First-principles data

With GGA-PBEsol, we obtain for Sc2InAl2N5 (#166) ((0001)-plane biaxial strain: +3%) an a-axis length of 3.169 angstrom, a lattice constant c of 37.29 angstrom, a density ρ of 5.049 g/cm^3, a mean nearest-neighbour (NN) spacing of 2.185 angstrom, a shortest In–neighbor distance in the first coordination shell of 2.318 angstrom and a longest In–X distance (X = first-shell neighbor) of 2.318 angstrom.

With GGA-PBE, we obtain for SrFe2HfO6 (P4/mmm) an a-axis length of 3.743 angstrom, a lattice constant c of 7.571 angstrom, a density ρ of 7.419 g/cm^3 and a mean nearest-neighbour (NN) spacing of 2.023 angstrom.

Calculations on LaYLu2O6 (#164) with GGA-PBE yield an a-axis length of 3.750 angstrom, a lattice constant c of 12.89 angstrom, a density ρ of 7.123 g/cm^3 and a mean nearest-neighbour (NN) spacing of 2.224 angstrom.

With GGA-PBE, we obtain for cubic PbHfO3 (Pm-3m) an a-axis length of 4.155 angstrom.

With r²SCAN, we obtain for Y2SbTe2S (P-3m1) an a-axis length of 3.991 angstrom, a lattice constant c of 12.25 angstrom, a density ρ of 5.765 g/cm^3 and a mean nearest-neighbour (NN) spacing of 2.984 angstrom.

Calculations on Ag2AuSn (#156) ((0001)-plane biaxial strain: +0.5%) with GGA-PBEsol yield an a-axis length of 3.045 angstrom, a lattice constant c of 9.405 angstrom, a density ρ of 11.69 g/cm^3, a mean nearest-neighbour (NN) spacing of 2.875 angstrom, a shortest Ag–neighbor distance in the first coordination shell of 2.827 angstrom and a longest Ag–X distance (X = first-shell neighbor) of 3.071 angstrom.

With GGA-PBE, we obtain for zincblende CdS (+0.75% uniaxial deformation along [111]) an a-axis length of 5.922 angstrom, a density ρ of 4.620 g/cm^3, a mean nearest-neighbour (NN) spacing of 2.563 angstrom, a shortest Cd–neighbor distance in the first coordination shell of 2.563 angstrom, a longest Cd–X distance (X = first-shell neighbor) of 2.567 angstrom and an avg. transverse strain εT of -0.218 %. Measurements on unstrained CdS (cubic, F-43m) find a density of 4.82 g/cm³. Measurements on unstrained CdS (zincblende, F-43m) find a = 5.83 Å (300 K).

With GGA-PBEsol, we obtain for Zr2CoCu (Pm) (-1.5% uniaxial strain along [001]) an a-axis length of 3.284 angstrom, a b of 4.066 angstrom, a lattice constant c of 5.116 angstrom, a density ρ of 7.716 g/cm^3, a mean nearest-neighbour (NN) spacing of 2.624 angstrom and a shortest Co–neighbor distance in the first coordination shell of 2.575 angstrom.

With GGA-PBE, we obtain for a sheet of Ta4SeTe an a-axis length of 3.418 angstrom, a mean nearest-neighbour (NN) spacing of 2.820 angstrom, a z_max − z_min of the atomic positions of 7.558 angstrom, a shortest Se–neighbor distance in the first coordination shell of 2.714 angstrom and a longest Se–X distance (X = first-shell neighbor) of 2.850 angstrom.

Calculations on Ga6AlP3As4 (#160) (-3% uniaxial deformation along [11-20]) with GGA-PBEsol yield an a-axis length of 3.934 angstrom, a lattice constant c of 67.85 angstrom, a density ρ of 4.685 g/cm^3, a mean nearest-neighbour (NN) spacing of 2.382 angstrom, a shortest Ga–neighbor distance in the first coordination shell of 2.352 angstrom and a longest Ga–X distance (X = first-shell neighbor) of 2.447 angstrom.

With GGA-PBE, we obtain for Ba2Mn2Sb2O (#194) (-1.5% uniaxial deformation along [0001]) an a-axis length of 4.758 angstrom, a lattice constant c of 19.81 angstrom, a density ρ of 5.507 g/cm^3, a mean nearest-neighbour (NN) spacing of 2.567 angstrom, a shortest O–neighbor distance in the first coordination shell of 2.001 angstrom and a longest O–X distance (X = first-shell neighbor) of 2.001 angstrom. Experiment gives unstrained Ba2Mn2Sb2O (P63/mmc) a = 4.71, c = 20.04 Å (diffraction).

With PBE+U, we obtain for AgCoNbO4 (#95) an a-axis length of 6.465 angstrom and a lattice constant c of 8.710 angstrom.

With r²SCAN, we obtain for Ba2BiNbO6 (#123) (pressurized to 10 GPa) an a-axis length of 4.200 angstrom, a lattice constant c of 8.371 angstrom, a density ρ of 7.564 g/cm^3, a mean nearest-neighbour (NN) spacing of 2.211 angstrom, a shortest Nb–neighbor distance in the first coordination shell of 1.906 angstrom and a longest Nb–X distance (X = first-shell neighbor) of 2.100 angstrom.

With GGA-PBEsol, we obtain for CoAgCu2 (#25) an a-axis length of 2.560 angstrom, a b of 4.233 angstrom, a lattice constant c of 4.633 angstrom, a density ρ of 9.719 g/cm^3, a mean nearest-neighbour (NN) spacing of 2.527 angstrom and a shortest Co–neighbor distance in the first coordination shell of 2.541 angstrom.

With GGA-PBE, we obtain for Zn3STe2 (#8) ((010)-plane biaxial strain: -1.5%) an a-axis length of 7.144 angstrom, a b of 12.71 angstrom, a lattice constant c of 7.144 angstrom, a density ρ of 5.246 g/cm^3, a mean nearest-neighbour (NN) spacing of 2.469 angstrom and a shortest Te–neighbor distance in the first coordination shell of 2.571 angstrom.

Calculations on SnSbF (#187) (pressurized to 2 GPa) with PBE+D3(BJ) yield an a-axis length of 4.506 angstrom, a lattice constant c of 3.388 angstrom, a density ρ of 7.233 g/cm^3, a mean nearest-neighbour (NN) spacing of 2.769 angstrom, a shortest F–neighbor distance in the first coordination shell of 2.601 angstrom and a longest F–X distance (X = first-shell neighbor) of 2.601 angstrom.

With GGA-PBE, we obtain for Ag2PdSn (#6) ((001)-plane biaxial strain: +1%) an a-axis length of 5.273 angstrom, a b of 4.796 angstrom, a lattice constant c of 5.826 angstrom, a density ρ of 9.938 g/cm^3, a mean nearest-neighbour (NN) spacing of 2.875 angstrom and a shortest Pd–neighbor distance in the first coordination shell of 2.829 angstrom.

With GGA-PBE, we obtain for Cs2LaLuS4 (C2/m) an a-axis length of 16.29 angstrom, a b of 4.183 angstrom, a lattice constant c of 7.262 angstrom, a density ρ of 4.807 g/cm^3, a mean nearest-neighbour (NN) spacing of 2.948 angstrom and a lattice angle β of the conventional cell of 98.68 deg.

Calculations on L12 HfAl3 with GGA-PBEsol yield an a-axis length of 4.062 angstrom, a density ρ of 6.430 g/cm^3 and a mean nearest-neighbour (NN) spacing of 2.872 angstrom. In experiments on HfAl3 (I4/mmm), the density is 6.31 g/cm³ (X-ray).

Calculations on NbTa2O6 (#164) ((0001)-plane biaxial strain: -1.2%) with GGA-PBE yield an a-axis length of 3.583 angstrom, a lattice constant c of 8.354 angstrom, a density ρ of 9.846 g/cm^3, a mean nearest-neighbour (NN) spacing of 2.105 angstrom, a shortest Ta–neighbor distance in the first coordination shell of 2.046 angstrom and a longest Ta–X distance (X = first-shell neighbor) of 2.207 angstrom.

With r²SCAN, we obtain for Cd3Sb2 (Pn-3m) an a-axis length of 6.763 angstrom, a density ρ of 6.235 g/cm^3 and a mean nearest-neighbour (NN) spacing of 2.929 angstrom. When Cd3Sb2 (monoclinic) is measured, the density is 7.07 g/cm³.

With r²SCAN, we obtain for MgCdZn2S4 (#38) ((010)-plane biaxial strain: +3.6%) an a-axis length of 4.066 angstrom, a b of 7.640 angstrom, a lattice constant c of 11.67 angstrom, a density ρ of 3.626 g/cm^3, a mean nearest-neighbour (NN) spacing of 2.411 angstrom and a shortest Cd–neighbor distance in the first coordination shell of 2.547 angstrom.

Calculations on TiTa2NbRu4 (#65) (pressurized to 16 GPa) with GGA-PBE yield an a-axis length of 6.476 angstrom, a b of 8.539 angstrom, a lattice constant c of 4.267 angstrom, a density ρ of 12.77 g/cm^3, a mean nearest-neighbour (NN) spacing of 2.648 angstrom and a shortest Ru–neighbor distance in the first coordination shell of 2.594 angstrom.

With GGA-PBEsol, we obtain for CsRbSnCl6 (#216) an a-axis length of 10.22 angstrom, a density ρ of 3.417 g/cm^3 and a mean nearest-neighbour (NN) spacing of 2.708 angstrom.